DFT results

Task: estimate the r²SCAN+U result for Ni15PdSi8O32 [C2/m] (remark: the magnetic order is undecided).
Answer: largest atomic moment 1.71 μB, magnetisation 0.09 T and lead of parallel spins over the best other order -3 meV per magnetic atom

In the lab, V3O5 (P2/c) shows an ordered moment of 1.05 μB (for V, 1.5 K, neutron powder diffraction).
Task: estimate the DFT-r2SCAN result for high-temperature V3O5 [C2/c].
Answer: largest atomic moment 1.43 μB, magnetisation 0.72 T and size of the spin polarisation at Fermi level 100 %

Task: estimate the DFT-r2SCAN result for Sc3S [Cmcm] (remark: the magnetic order is undecided).
Answer: largest atomic moment 0.16 μB, magnetisation 0.00 T, size of the spin polarisation at Fermi level 0.00 % and lead of parallel spins over the best other order -2 meV per magnetic atom

Task: estimate the DFT-r2SCAN result for Mn12Ge5 [I4/m].
Answer: largest atomic moment 3.85 μB, magnetisation 0.65 T, size of the spin polarisation at Fermi level 62 % and lead of parallel spins over the best other order -79 meV per magnetic atom

Q: What does DFT-r2SCAN give for Ti3GeN [Pm-3m]?
A: The largest atomic moment is 0.56 μB, the magnetisation is 0.48 T, the size of the spin polarisation at Fermi level is 38 % and the lead of parallel spins over the best other order is 21 meV per magnetic atom.

Q: What does r²SCAN0 give for SrCrZr7O16 [P1] (remark: the magnetic order is undecided)?
A: The largest atomic moment is 3.09 μB, the magnetisation is 0.15 T and the lead of parallel spins over the best other order is 0.0 meV per magnetic atom.

Task: estimate the DFT-r2SCAN result for Tm2Mn2Co15 [R-3m] (remark: 4f moments left out).
Answer: largest atomic moment 3.47 μB, magnetisation 1.52 T, size of the spin polarisation at Fermi level 49 % and lead of parallel spins over the best other order 113 meV per magnetic atom

Task: estimate the r²SCANh result for Mg24Zn4Ni3SnO32 [I4/mmm] (remark: the magnetic order is undecided).
Answer: largest atomic moment 1.65 μB, magnetisation 0.04 T and lead of parallel spins over the best other order -67 meV per magnetic atom

Q: What does PBE0 give for Lu7Y8RuO16(O2)8 [Cm] (remark: the magnetic order is undecided)?
A: The largest atomic moment is 3.25 μB and the magnetisation is 0.10 T.

Q: What does r²SCAN+U give for Sr16Cu7CrO28 [P1] (remark: the magnetic order is undecided)?
A: The largest atomic moment is 1.58 μB, the magnetisation is 0.05 T and the lead of parallel spins over the best other order is 0.0 meV per magnetic atom.

Task: estimate the DFT-r2SCAN result for Ti10CuSn6 [P-31m] (remark: the magnetic order is undecided).
Answer: largest atomic moment 0.64 μB, magnetisation 0.00 T, size of the spin polarisation at Fermi level 0.00 % and lead of parallel spins over the best other order -3 meV per magnetic atom

Q: What does r²SCAN+U give for CuFe2V3O12 [P-1]?
A: The largest atomic moment is 3.94 μB, the magnetisation is 0.00 T and the lead of parallel spins over the best other order is -11 meV per magnetic atom.